PBEsol run on WO3 (tungsten oxide) (#221), -1% uniaxial deformation along [110] finished: crystallographic density Dx = 7.032 g cm⁻³, mean nearest-neighbour distance = 1.898 Å, d_min(O–first shell) = 1.897 Å, d_max from O to its first coordination shell = 1.901 Å, average lateral strain = 0.345 % [experiment: unstrained WO3 (P21/c): density = 7.16 g/cm³ (specific gravity)]
PBE run on Pb6SSe5 (#12), at p = 1 GPa finished: average volume per atom = 29.0 Å3/atom
r2SCAN run on Ge11Si (#8) finished: average volume per atom = 22.6 Å3/atom
PBE run on TaNbP2 (P-6m2) finished: C13 = 147.3 GPa, C33 = 408.4 GPa, C44 = 190.2 GPa
PBE+D2 run on CaRu2P2 (calcium ruthenium phosphide) (#139) finished: calculated band-gap energy = 0.00 eV
MACE-MPA-0 (machine-learned potential) run on BiTe (bismuth telluride) (#166), -1% equibiaxial strain in (0001) (remark: doubtful: it relaxed to a cell whose proportions differ from the given one's by over 8%) finished: average volume per atom = 34.3 Å3/atom [experiment: unstrained BiTe (P-3m1): volume = 33.89 Å³/atom (diffraction)]
r2SCAN run on intermetallic V2MoRu (#225), at p = 4.5 GPa finished: electronic density of states near the Fermi level (within about 0.2 eV) = 0.424 states/eV per atom
PBEsol run on RuNiSi4 (ruthenium nickel silicide) (#166) finished: lattice parameter along the a axis = 3.867 Å, c-axis lattice parameter = 19.42 Å, crystallographic density Dx = 5.391 g cm⁻³, mean nearest-neighbour distance = 2.355 Å
MACE-MPA-0 (machine-learned potential) run on SnGeO2S2 (Cmmm) (remark: without LO-TO splitting) finished: highest-frequency Γ mode without LO–TO splitting = 529 1/cm
LAK run on MnP-type FeAs (remark: doubtful) finished: electronic density of states near the Fermi level (within about 0.2 eV) = 0.077 states/eV per atom
SCAN run on BiTe3 (bismuth telluride) (#160) (remark: doubtful: it includes the strain energy of another functional's geometry) finished: enthalpy of formation = 0.09 eV atom⁻¹
PET-OMat-S (machine-learned potential) run on Si3C2Sn (#119) (remark: without LO-TO splitting) finished: highest-frequency Γ mode without LO–TO splitting = 795 1/cm
rev-vdW-DF2 run on LiSn2Si4 (lithium tin silicide) (#38) finished: average volume per atom = 20.9 Å3/atom
r2SCAN run on Sr5Si3 (strontium silicide) (#140), +1.5% equibiaxial strain in (001) finished: average volume per atom = 32.9 Å3/atom [experiment: unstrained Sr5Si3 (I4/mcm): volume = 32.17 Å³/atom (298 K, diffraction)]
PBE+U run on Mn2CoSn3O9 (manganese cobalt tin oxide) (#15) finished: average volume per atom = 13.3 Å3/atom
GFN1-xTB (tight binding) run on NaCl-type AgI finished: average volume per atom = 28.9 Å3/atom [experiment: AgI (P6mm): volume = 34.45 Å³/atom (diffraction)]
HSE06@PBE run on RbBe2BO3F2 (#155), lattice parameters set to KBe2BO3F2 values finished: calculated band-gap energy = 8.02 eV [experiment: unstrained RbBe2BO3F2 (R32): optical gap = 7.75 eV (UV absorption edge)]
PBE run on CrMoB8 (chromium molybdenum boride) (#12), +3% equibiaxial strain in (010), other strain components zero finished: electronic density of states near the Fermi level (within about 0.2 eV) = 0.097 states/eV per atom
SevenNet-l3i5 (machine-learned potential) run on B4 MgO (remark: without LO-TO splitting) finished: highest-frequency Γ mode without LO–TO splitting = 510 1/cm [experiment: MgO (rocksalt, Fm-3m): highest zone-centre phonon = 396 cm⁻¹ (single crystal, 300 K, infrared spectroscopic ellipsometry)]
PBEsol run on FeCoPt2 (I-4m2) finished: electronic density of states near the Fermi level (within about 0.2 eV) = 0.920 states/eV per atom, avg. Fermi velocity vF = 2.813 10⁵ m/s, spin polarization near EF = -54.57 %, highest spin magnetic moment among all atomic sites = 2.918 μB
WC run on CsPbClI2 (Pmmm) finished: average volume per atom = 41.2 Å3/atom
PBE run on AuGaSeTe (#156), at p = 2 GPa finished: average volume per atom = 27.9 Å3/atom
PBEsol run on ZrMoN2 (zirconium molybdenum nitride) (#187), -0.5% equibiaxial strain in (0001) finished: lattice parameter along the a axis = 2.964 Å, c-axis lattice parameter = 5.610 Å, crystallographic density Dx = 8.374 g cm⁻³, mean nearest-neighbour distance = 2.174 Å, d_min(Zr–first shell) = 2.296 Å, d_max from Zr to its first coordination shell = 2.296 Å
rev-vdW-DF2 run on H2TeO4 (#19) finished: average volume per atom = 11.3 Å3/atom
r2SCAN run on Hf2TiO6 (hafnium titanium oxide) (#71) finished: lattice parameter along the a axis = 3.523 Å, lattice constant b = 4.962 Å, c-axis lattice parameter = 10.49 Å, crystallographic density Dx = 9.073 g cm⁻³, mean nearest-neighbour distance = 2.120 Å
LDA run on Ca3AsBr3 (#221) finished: average volume per atom = 27.9 Å3/atom
PBE+D3(BJ) run on In3AlP4 (indium aluminum phosphide) (#38) finished: calculated smallest direct gap = 0.931 eV [experiment: In3AlP4 (alloy, P63mc): band gap = 2.05 eV (nanostructure, 300 K, cathodoluminescence)]
LDA run on NaCl-type LaP (remark: doubtful) finished: electronic density of states near the Fermi level (within about 0.2 eV) = 0.116 states/eV per atom
PBE+U run on SrCoB3O7 (#67) finished: average volume per atom = 9.4 Å3/atom
r²SCANh run on Pb2HfTiO6 (lead hafnium titanium oxide) (#99), +1.5% equibiaxial strain in (100), other strain components zero finished: calculated smallest direct gap = 4.056 eV
PBE run on NbN (niobium nitride) (#225) (remark: doubtful) finished: avg. Fermi velocity vF = 8.410 10⁵ m/s
r²SCAN+D3(BJ) run on In2GaAlP4 (Cm), on the lattice of In2GaAlAs4 finished: harmonic average of the effective mass of holes over crystal directions = 0.183 m0